Q: What does DFT (PBEsol) give for the point defect Zn_{Mo} (6-fold site) in molybdenum boride Mo₃B₂ (No. 127) (1 in 18)?
A: The electronic DOS in a window of about ±0.4 eV centered on the Fermi energy is 0.488 states/eV per atom.

Q: What does hybrid DFT (HSE06) give for a neutral Ca vacancy in CaLa2Zn3 (P4/mmm) (24-atom cell)?
A: The electronic DOS in a window of about ±0.4 eV centered on the Fermi energy is 0.641 states/eV per atom.

Q: What does DFT (r2SCAN) give for a neutral Pd-on-Sc antisite (next to 8 Pd and 6 Sc) in Sc4IrPd3 (P4/mmm) (32-atom cell)?
A: The electronic DOS in a window of about ±0.4 eV centered on the Fermi energy is 0.569 states/eV per atom.

Task: estimate the PET-OMat-S (machine-learned potential) result for the nickel silver antimonide Ni₃Ag₆Sb₂ (No. 12).
Answer: formation energy per atom 0.14 eV per atom

Q: What does DFT (PBEsol) give for the (100) face of intermetallic NbRh₅ (No. 65) (3.8 Å film)?
A: The surface energy σ is 2.90 J/m².

Task: estimate the WC result for the cesium yttrium indium bromide CsYIn₂Br₆ (No. 146).
Answer: computed largest gap near E_F 2.747 eV and computed energy gap between occupied and unoccupied states 2.747 eV

Q: What does AM05 give for intermetallic PdAu₁₄In (No. 38)?
A: The electronic DOS in a window of about ±0.4 eV centered on the Fermi energy is 0.284 states/eV per atom.

Q: What does hybrid DFT (HSE06) give for the point defect Pd_{Ni} (next to 8 Ni and 4 Pt) in intermetallic PtNi₂ (No. 12) (1 in 24)?
A: The electronic DOS in a window of about ±0.4 eV centered on the Fermi energy is 0.355 states/eV per atom, the spin polarisation near the Fermi level is -39.52 %, the total magnetic moment per cell is 27.86 μ_B and the maximum atom-resolved spin moment is 1.249 μ_B.

Q: What does DFT (LDA) give for the (112̄0) face of hexagonal tantalum diboride (6.2 Å film) (remark: doubtful: it includes the strain energy of another functional's geometry)?
A: The surface energy σ is 3.03 J/m².

Task: estimate the DFT (PBEsol) result for the neutral point defect V_{Cd} (site 3 of 6) in Cd₆ZnSe₃Te₄ (No. 1) (28-atom cell, from the pure elements).
Answer: formation energy E_f 2.87 eV

Task: estimate the hybrid DFT (HSE06) result for K2NiF4-type Ba₂ZrO₄.
Answer: volume per atom 16.8 Å3/atom
In the lab, Ba2ZrO4 (I4/mmm) shows a volume of 17.16 Å³/atom (diffraction).

Task: estimate the HISS result for a (001)-cut slab of intermetallic Hf₂IrPd (about 9 Å thick (on the ordered crystal's own axes), with Rh for the outermost Ir).
Answer: computed band-gap energy 0.00 eV